{"formula": "B2O3", "sg": "P6_1", "experimental value": "B2O3 (P3121): volume 9.05 Å³/atom (diffraction)", "xc": "r²SCAN", "mean atomic volume [Å³ per atom]": 7.2}
{"formula": "CaF7NiY", "sg": "P2_1", "xc": "r2SCAN+U", "mean atomic volume [Å³ per atom]": 12.7}
{"formula": "AuLaSb2", "sg": "P4/nmm", "experimental value": "volume 25.66 Å³/atom (diffraction)", "xc": "r2SCAN+rVV10", "mean atomic volume [Å³ per atom]": 26.1}
{"formula": "La3SbSe4Sr", "sg": "Cmc2_1", "xc": "r²SCAN", "mean atomic volume [Å³ per atom]": 32.7}
{"formula": "Cs2KAgO(NO3)F", "sg": "P3", "case": "no spin", "xc": "r²SCAN", "mean atomic volume [Å³ per atom]": 20.6}
{"formula": "Ba2Bi2OSe4", "sg": "Pnma", "xc": "r²SCAN", "mean atomic volume [Å³ per atom]": 30.9}
{"formula": "chalcopyrite ZnSiAs2", "sg": "I-42d", "xc": "r²SCAN", "mean atomic volume [Å³ per atom]": 21.5}
{"formula": "ordered Ga0.5Al1.5O3", "sg": "R3", "case": "spin polarization neglected", "xc": "r²SCAN", "mean atomic volume [Å³ per atom]": 8.8}
{"formula": "GeMnO5Y", "sg": "C2/c", "xc": "r²SCAN", "mean atomic volume [Å³ per atom]": 11.9}
{"formula": "AlO5RhZr", "sg": "Pc", "xc": "r²SCAN", "mean atomic volume [Å³ per atom]": 10.4}
{"formula": "NiO6Sb3", "sg": "Pbam", "xc": "r2SCAN+U+rVV10", "mean atomic volume [Å³ per atom]": 15.6}
{"formula": "Mo", "sg": "Pm-3n", "case": "spin polarization neglected", "experimental value": "Mo (Im-3m): volume 15.57 Å³/atom (diffraction)", "xc": "r²SCAN", "mean atomic volume [Å³ per atom]": 15.9}
{"formula": "N3ThW", "sg": "Pnma", "xc": "r²SCAN", "mean atomic volume [Å³ per atom]": 12.5}
{"formula": "Al3S6Y", "sg": "P2_1/c", "xc": "r2SCAN+rVV10", "mean atomic volume [Å³ per atom]": 18.4}
{"formula": "O3TiY", "sg": "R-3", "experimental value": "O3TiY (Pnma): volume 11.55 Å³/atom (293 K, diffraction)", "xc": "r2SCAN+U", "mean atomic volume [Å³ per atom]": 12.6}
{"formula": "AuCaGaO4", "sg": "P2_1/c", "xc": "r²SCAN", "mean atomic volume [Å³ per atom]": 12.6}